{"formula": "NiAs-type MgSe", "sg": "P63/mmc", "xc": "PET-OMat-S (machine-learned potential)", "bulk modulus [GPa]": 60, "experiment": "MgSe (Fm-3m): bulk modulus = 62.8 GPa (powder, energy-dispersive X-ray diffraction under pressure)"}
{"formula": "C1 In2 N1 Y6", "sg": "#123", "xc": "SevenNet-0 (machine-learned potential)", "bulk modulus [GPa]": 73}
{"formula": "Cs1 K3 S2", "sg": "#72", "xc": "MACE-MPA-0 (machine-learned potential)", "bulk modulus [GPa]": 16}
{"formula": "Au4 Ga1 Y1", "sg": "#65", "case": "constrained to the YCu4Ga lattice", "xc": "PET-OMat-S (machine-learned potential)", "bulk modulus [GPa]": 379}
{"formula": "Ge1 Hf1 N8 Si4", "sg": "#6", "xc": "GFN1-xTB (tight binding)", "bulk modulus [GPa]": 155}
{"formula": "wurtzite mercuric telluride", "sg": "#186", "xc": "r²SCAN", "bulk modulus [GPa]": 40, "experiment": "HgTe (phase not stated): bulk modulus = 47.6 GPa (4 K, adiabatic)"}
{"formula": "ZrMn6GaPb5", "sg": "P-6m2", "xc": "SevenNet-l3i5 (machine-learned potential)", "remark": "not the ground state", "bulk modulus [GPa]": 67}
{"formula": "ZrNi2Sb", "sg": "P63/mmc", "xc": "PBEsol", "bulk modulus [GPa]": 164}
{"formula": "Cr1 N1 V2 Zn1", "sg": "#123", "xc": "PBEsol", "bulk modulus [GPa]": 230}
{"formula": "Ge1 In6 Sr2", "sg": "#164", "xc": "PBEsol", "bulk modulus [GPa]": 43}
{"formula": "Au2 Rh6 Zr1", "sg": "#71", "xc": "PET-MAD-S 1.6 (machine-learned potential)", "bulk modulus [GPa]": 203}
{"formula": "Cu2Cr3SbS8", "sg": "R-3m", "xc": "PBEsol", "bulk modulus [GPa]": 96}
{"formula": "hexagonal tantalum diboride", "xc": "r²SCAN", "bulk modulus [GPa]": 316, "experiment": "bulk modulus = 336.3 GPa (AlB2-type hexagonal, powder, equation of state from high-pressure X-ray diffraction)"}
{"formula": "La1 Mg2 O6 Sb1", "sg": "#146", "xc": "SevenNet-0 (machine-learned potential)", "bulk modulus [GPa]": 118}
{"formula": "wolframite-type gallium orthoniobate", "xc": "r²SCAN", "bulk modulus [GPa]": 216}
{"formula": "Fe1 Ge1 Sn2 Sr1", "sg": "#107", "xc": "PET-OMat-S (machine-learned potential)", "bulk modulus [GPa]": 58}
{"formula": "Na4WO5", "sg": "I4", "xc": "PBEsol", "bulk modulus [GPa]": 44}
{"formula": "Ag3 Al1 S4", "sg": "#7", "xc": "PET-OMat-S (machine-learned potential)", "bulk modulus [GPa]": 57}
{"formula": "Ag4 Au1 Sc5", "sg": "#123", "xc": "PET-OMat-S (machine-learned potential)", "bulk modulus [GPa]": 81}
{"formula": "Rb2 Sn3 Te5", "sg": "#12", "xc": "r²SCAN", "bulk modulus [GPa]": 17}
{"formula": "Hf1 Mg1 Ni4", "sg": "#216", "xc": "SevenNet-l3i5 (machine-learned potential)", "bulk modulus [GPa]": 182}
{"formula": "Hg1 Se1 Te1 Zn1", "sg": "#31", "xc": "Stillinger-Weber (force field)", "bulk modulus [GPa]": 57}
{"formula": "double perovskite barium magnesium tungstate", "sg": "#225", "xc": "PBEsol", "bulk modulus [GPa]": 136, "experiment": "bulk modulus = 137 GPa (powder, high-pressure equation of state)"}
{"formula": "Cd1 Pb4 Se3 Te2", "sg": "#166", "xc": "PET-OMat-S (machine-learned potential)", "bulk modulus [GPa]": 45}